Simulation summary

- CaZnSe2 (space group I-42d): PBEsol density 4.437 g/cm3, mean nearest-neighbour distance 2.544 Å, a-axis length 6.844 Å, unit-cell edge length c 8.417 Å, ⟨d⟩ from the Ca site to its 4 NNs 2.864 Å
- SOI2 (space group P21/m): RS-DDH calculated electronic band gap 2.05 eV
- Te2I (space group C2/m): HSEsol calculated electronic band gap 0.62 eV; vs measured: Te2I (phase not stated): band gap 0.69 eV (single crystal, thermal gap from conductivity, electrical conductivity vs temperature)
- MgCd4S2Se3 (space group R3m): PET-OMat-S (machine-learned potential) V/N 27.7 Å³/atom
- Sr2PbH8 (space group C2/m): LDA (remark: doubtful: it includes the strain energy of another functional's geometry) ΔHf -0.09 eV/atom
- ordered Cd0.5Zn0.5Te (space group Fdd2): r2SCAN V/N 31.7 Å³/atom
- Li5HF4 (space group R-3m): HSE06 conduction-band effective mass 0.70 mₑ
- RuNiCoGa (space group F-43m): HSE06 ΔHf -0.19 eV/atom
- Hf2CoNi3Si4 (space group Cm): LDA density of states N(E) averaged over approximately EF ± 0.2 eV 0.689 states/eV per atom
- Sc4InSeS2 (space group P2/m): SevenNet-l3i5 (machine-learned potential) ΔHf -1.42 eV/atom
- Ti2W3Ni (space group C2), at p = 4 GPa: r2SCAN V/N 15.1 Å³/atom
- Ti4Co3IrAs4 (space group P-43m): GW (G₀W₀@HSE06) calculated electronic band gap 1.55 eV
- barium zirconium oxide (space group I4/mcm), [100]–[001] shear strain: +6.75%: optPBE-vdW conduction-band effective mass 0.53 mₑ
- HgBr2 (space group Cmc21), at 1.5 GPa: HSE06@PBE calculated lowest direct bandgap 2.957 eV; vs measured: HgBr2 (Cmc21) at ambient pressure: band gap 3.6 eV (diffuse reflectance)
- NaPuCO5 (space group P63/mmc): PBEsol conduction-band effective mass 4.72 mₑ
- CaSn2Te3 (space group P-3m1), +2% biaxial strain in the (0001) plane: BEEF-vdW V/N 35.1 Å³/atom
- LaSb (space group F-43m): PBEsol calculated electronic band gap 1.19 eV; vs measured: LaSb (NaCl type, Fm-3m): band gap 0 eV (a metal, no gap)
- TaW3Se5Te3 (space group P3m1): rVV10 C33 46.94 GPa, C44 8.14 GPa, Poisson's ratio (Hill) 0.284
- Ca2PdCuP2 (space group P-6m2): HSE06 calculated electronic band gap 0.00 eV
- Ga2Te2ClBr (space group Cm): HSE06+D3 calculated electronic band gap 2.07 eV
- C6H8O4 (space group P1): rVV10 V/N 8.7 Å³/atom; vs measured: volume 9.21 Å³/atom (293 K, diffraction)
- Zn6SSe4Te (space group P3m1): PBEsol hole effective mass mh* harmonically averaged over directions 0.268 mₑ
- Zr2Co2Ni (space group Immm), (001)-plane biaxial strain: +1.6%, cell clamped out of plane: TM calculated electronic band gap 0.00 eV
- half-Heusler ZrPdPb (space group F-43m): TASK conduction-band effective mass 0.54 mₑ
- MgCdZn4Te6 (space group P3m1): HSE06 ΔHf -0.66 eV/atom
- Ag2Au6InSb (space group C2): PET-OMAD-S (machine-learned potential) ΔHf -0.04 eV/atom
- zinc-blende cadmium(II) selenide, (110) plane strained biaxially by +1.6%: r2SCAN calculated electronic band gap 0.89 eV; vs measured: unstrained CdSe (sphalerite, F-43m): band gap 1.7 eV (300 K, direct)
- HgAt2 (space group I-42d): HSE06 calculated electronic band gap 1.72 eV
- ordered In0.625Ga0.375Te (space group Pm), (001) plane strained biaxially by +0.5%: PBEsol (remark: doubtful) energy relative to the unstrained structure 0.371 meV/atom
- MgAlGaHfO6 (space group R3): MACE-MPA-0 (machine-learned potential) G_VRH 80.21 GPa, Hill-averaged Young's modulus 206.8 GPa, C11 313.8 GPa, C12 135.4 GPa, C13 84.95 GPa, C33 254.1 GPa
- Ni5In2Pb (space group I4/mmm): r2SCAN density of states N(E) averaged over approximately EF ± 0.2 eV 0.603 states/eV per atom
- CaFe2Si2 (space group I4/mmm): PBEsol a-axis length 3.886 Å, unit-cell edge length c 9.847 Å, density 4.645 g/cm3, mean nearest-neighbour distance 2.418 Å, shortest bond length from Fe to its first coordination sphere 2.263 Å, maximum first-shell Fe–neighbour separation r_max 2.263 Å; vs measured: a = 3.939 Å (powder X-ray diffraction)